DFT results

compound  symmetry  case  experiment  theory  remark  result
rutile (TiO2)  -  -  smallest direct gap = 3.2 eV (rutile)  GW (G0W0 from LDA)  -  calculated Eg (direct) 3.254 eV
Hf2S2SeTe  P3m1  -  -  SevenNet-l3i5 (machine-learned potential)  doubtful: it includes the strain energy of another functional's geometry  formation energy -1.22 eV per atom
C3Sn3N8  P-6  at 10 GPa  -  HSE06@PBE  -  calculated Eg 1.43 eV
La2Ru3Fe3Si4  P2/m  -  -  r2SCAN+rVV10  -  magnetic moment 0.44 μB per atom
Ba2ZrNbO6  P4/mmm  -  -  r2SCAN  -  density of electronic states g(E) within roughly 0.2 eV on either side of the Fermi level 0.263 states/eV per atom
cubic PbZrO3  Pm-3m  started as Pm-3m  -  PBEsol  -  calculated Eg (direct) 2.354 eV
TiSiO4  R-3m  at 8 GPa  -  PBE  -  cell parameter a 5.315 Å; length of lattice vector c 28.37 Å; D_calc 2.009 g/cc; mean nearest-neighbour distance 1.666 Å
Ti2Pt2GeSi  R3m  +1.6% biaxial strain in the (0001) plane  -  rSCAN  doubtful: it includes the strain energy of another functional's geometry  ΔE vs. the undeformed cell 14.37 meV/atom
CaPbRu2O6  P4/mmm  -  -  MACE-MPA-0 (machine-learned potential)  -  minimum optical phonon frequency ω_min at the Γ point (imaginary modes negative) -111.5 cm^-1
SnSi3C4  P3m1  +1.5% biaxial strain in the (0001) plane  -  PBE0  -  calculated Eg 2.82 eV
Y5Bi3  P63/mcm  -  -  WC  -  density of electronic states g(E) within roughly 0.4 eV on either side of the Fermi level 0.760 states/eV per atom
high-temperature clinoenstatite (MgSiO3)  -  -  MgSiO3 (enstatite, Pbca): band gap = 8.8 eV (300 K, normal-incidence specular reflectance)  LAK  -  calculated Eg 5.33 eV
Zn3S2Se  I-4m2  -1.5% biaxial strain in the (001) plane  -  WC  -  electron effective mass 0.14 m_0
InGaN2  P3m1  -1.2% uniaxial strain along [0001]  In0.5Ga0.5N (alloy, wurtzite, P63mc): band gap = 1.75 eV (film, 295 K, optical absorption)  HSE06@PBE  -  calculated Eg (direct) 1.422 eV
K2TaVO6  P4mm  -  -  MACE-MPA-0 (machine-learned potential)  -  minimum optical phonon frequency ω_min at the Γ point (imaginary modes negative) -232.8 cm^-1
EuPb3  P4/mmm  +3.6% shear strain between [110] and [001]  -  r2SCAN  -  magnetic moment 0.00 μB per atom